Calculated properties

Formula, Symmetry, Case, Method, Remark, Result, measured
NbO4Ti, Cmmm, +1% biaxial strain in the (001) plane, PBEsol, -, volume 11.1 Å³ per atom, -
wurtzite MgO, P63mc, -, GW (G0W0 from PBE), -, calculated band gap 5.56 eV, "MgO (magnesia, Fm-3m): band gap 7.8 eV"
C5Hf2Ta3, C2/m, -, PET-MAD-S 1.6 (machine-learned potential), -, shear modulus (Hill average) 149.0 GPa; Young's modulus (Hill average) 371.1 GPa; Poisson's ratio (Hill average) 0.245; longitudinal speed of sound in a polycrystal 5.661 km/s; transverse speed of sound in a polycrystal 3.290 km/s; elastic Debye temperature 480.4 K, -
alpha-quartz SiO2, P3121, -2.4% biaxial strain in the (0001) plane, HSE06@PBE, -, calculated smallest direct gap 8.065 eV, "unstrained SiO2 (P42/mnm): optical gap 8.75 eV (single crystal, 290 K, optical absorption threshold)"
Fe3PtB4, Imm2, on the lattice of Fe3NiB4, PBEsol, -, net magnetic moment 0.39 μB per atom, -
Ge5C3, Pmm2, -, PBEsol, -, density of states within about 0.2 eV of the Fermi level 0.111 states/eV per atom, -
Sb2SeTe2, -, "sheet, +1% uniaxial strain along a shortest lattice vector, other dimensions held", PBEsol, -, lowest optical phonon at the zone centre (negative if imaginary) 50.10 cm⁻¹, -
thallium hexachlorostannate, Fm-3m, -, optB88-vdW, -, volume 28.2 Å³ per atom, volume 27.53 Å³/atom (diffraction)
CsInO2, P63/mmc, at 16 GPa, MACE-MPA-0+D3(BJ) (machine-learned potential), -, volume 15.1 Å³ per atom, -
AsAlNSb, P3m1, on the lattice of InAlNSb, r2SCAN, -, density of states within about 0.2 eV of the Fermi level 0.305 states/eV per atom, -
CGeSn2Ti4, Pm, -, PBEsol, -, density of states within about 0.2 eV of the Fermi level 0.696 states/eV per atom, -
GaSe, -, sheet, LDA, -, mean electron effective mass 0.15 electron masses, -
MoTi, C2/m, -, PET-OMat-S (machine-learned potential), -, volume 16.3 Å³ per atom, -
Ta4W3, R-3m, -, AM05, doubtful: it includes the strain energy of another functional's geometry, formation energy 0.34 eV per atom, -
As2HfS6Tl2, P-3, -, PBE, -, mean electron effective mass 1.11 electron masses, -
3C-gallium monophosphide, -, -, MS2, -, volume 20.7 Å³ per atom, volume 20.24 Å³/atom (diffraction)